According to PBEsol, InAl<sub>2</sub>P<sub>3</sub> in P3m1 ((0001) in-plane biaxial strain of -3.6%) has an average volume per atom of 20.9 A^3/atom.

According to GFN1-xTB (tight binding), TiSi<sub>5</sub>C<sub>6</sub> in P3m1 has an average volume per atom of 11.3 A^3/atom.

At the PET-OMat-S (machine-learned potential) level, Ge<sub>7</sub>Si in Cmm2 shows an average volume per atom of 23.4 A^3/atom.

According to PBEsol, AgNbS<sub>3</sub> in R-3 (R3 atomic arrangement with 38% mixed pairs) has an average volume per atom of 19.6 A^3/atom.

At the SevenNet-l3i5 (machine-learned potential) level, Pb2HfRuO6 in Fm-3m, No. 225 shows an average volume per atom of 13.4 A^3/atom.

According to PET-OMAD-S (machine-learned potential), Ni3Sn2Bi2 in C2/m has an average volume per atom of 18.9 A^3/atom.

According to r2SCAN, Be<sub>5</sub>Sc in P6/mmm ((0001) in-plane biaxial strain of -1%) has an average volume per atom of 10.3 A^3/atom.

According to PET-OMAD-S+D3(BJ) (machine-learned potential), SrPbPI in Pmm2 has an average volume per atom of 41.3 A^3/atom.

According to PBE+D3(BJ), WSe3 in P4/mbm has an average volume per atom of 33.5 A^3/atom.

At the PBE level, Ga<sub>7</sub>P<sub>4</sub>Sb<sub>3</sub> in Cm ((001) in-plane biaxial strain of -0.75%) shows an average volume per atom of 24.1 A^3/atom.

At the PET-OMAD-S (machine-learned potential) level, NaAlMo<sub>2</sub>O<sub>8</sub> in P-3m1 (under 1.5 GPa pressure) shows an average volume per atom of 13.7 A^3/atom. In the lab, NaAlMo2O8 (C2/c) at ambient pressure shows a volume of 14.07 Å³/atom (diffraction).

According to r2SCAN, NaNbO<sub>3</sub> in Pm-3m has an average volume per atom of 12.3 A^3/atom. Experimentally, NaNbO3 (Pm-3m) has a volume of 12.24 Å³/atom (diffraction).

According to LDA, rutile GeO2 in P42/mnm (at 5 GPa) has an average volume per atom of 9.1 A^3/atom. Experiment gives GeO2 (P42/mnm) at ambient pressure a volume of 9.21 Å³/atom (diffraction).

At the r2SCAN level, rock-salt MgSe shows an average volume per atom of 20.4 A^3/atom.

At the SevenNet-l3i5+D3(BJ) (machine-learned potential) level, In<sub>6</sub>AlAs<sub>4</sub>Sb<sub>3</sub> in Imm2 ((001) in-plane biaxial strain of +1%) shows an average volume per atom of 30.6 A^3/atom.

At the MACE-MPA-0 (machine-learned potential) level, TiTaCo<sub>6</sub> in P4/mmm ((100) in-plane biaxial strain of +1.5%) shows an average volume per atom of 12.1 A^3/atom.